DFT (r2SCAN) predicts that layered perovskite strontium orthotitanate ((100) biaxial strain, ε = -1.5%) has a mean atomic volume of 13.3 A^3/atom. As measured, unstrained Sr2TiO4 (I4/mmm) has a volume of 13.58 Å³/atom (diffraction).
PET-OMAD-S (machine-learned potential) gives lutetium tantalate (No. 115) (under 15 GPa pressure) a mean atomic volume of 10.2 A^3/atom. Measurements on LuTaO4 (P2/c) at ambient pressure find a volume of 11.92 Å³/atom (diffraction).